{"compound": "Co3O4", "space_group": "Fd-3m", "method": "GGA-PBEsol", "remark": "not the ground state", "volume [Å³ per atom]": 9.1, "measured": "volume 9.37 Å³/atom (diffraction)"}